Simulation summary

When BaO (Fm-3m) is measured, the cohesive energy is 5.09 eV per atom. When rock salt barium oxide (space group Fm-3m) is calculated with AFQMC on cohesion (with the RPA's size correction), the AFQMC cohesive energy is 5.11 eV per atom and the fraction of the cohesive energy due to electron correlation is 40 %. When Bi2TeS2 (space group R-3m) is calculated with HSE06 hybrid DFT, the calculated minimum vertical gap between the valence and conduction bands is 1.81 eV and the calculated fundamental gap including spin–orbit effects is 0.50 eV. We ran r2SCAN+U on Mo2LaO6 (space group P2_1) and found that its calculated band gap is 1.5 eV. We ran r2SCAN meta-GGA on WHfLi2O6 (space group R3) and found that its enthalpy of formation is -2.8 eV per atom. We ran r2SCAN meta-GGA on W3Mn3B4 (space group Amm2) and found that its B0 is 274 GPa. When the (110) surface of KGe2N3 (space group Cmc21) is calculated with r2SCAN meta-GGA, the surface energy γ is 0.9 J m⁻². We ran HSE06 hybrid DFT on Ca3SbN (space group Pm-3m) and found that its calculated band gap is 1.1 eV. We ran r2SCAN meta-GGA on MgZn2Te3 (space group Cc) and found that its enthalpy of formation is -0.7 eV per atom. We ran r2SCAN meta-GGA on ordered Hf0.5Zr0.5Se0.5S2.5 (space group Pm) and found that its Raman shift of the strongest line above 50 cm⁻¹ is 419 cm^-1, its differential Raman cross-section per unit volume of the most intense peak above 50 cm⁻¹ is 9024.4 10⁻⁹ per cm and steradian, its total Raman efficiency S_tot for shifts above 50 cm⁻¹ without LO lines is 17803.0 10⁻⁹ per cm and steradian, its area fraction of the strongest peak in the Raman spectrum is 51 % and its ω_max(Γ) without LO-TO splitting is 534 cm^-1. Experimentally, CrCa3N3 (Cmcm) has a volume of 15.72 Å³/atom (diffraction). We ran r2SCAN meta-GGA on CrCa3N3 (space group Cmcm) and found that its atomic volume is 15 Å³/atom. We ran r2SCAN+U on a (22-1)-oriented surface of VCaSi2O6 (space group C2/c) and found that its surface energy γ is 1.2 J m⁻². When Co3MnNb2 (space group P6_3/mmc) is calculated with r2SCAN meta-GGA, the maximum local magnetic moment is 2.79 Bohr magnetons, the saturation magnetic polarisation Js is 0.00 T, the magnitude of the spin polarization at the Fermi level is 0.00 % and the lowest energy among non-FM spin configurations, referenced to FM is -31 meV per magnetic atom.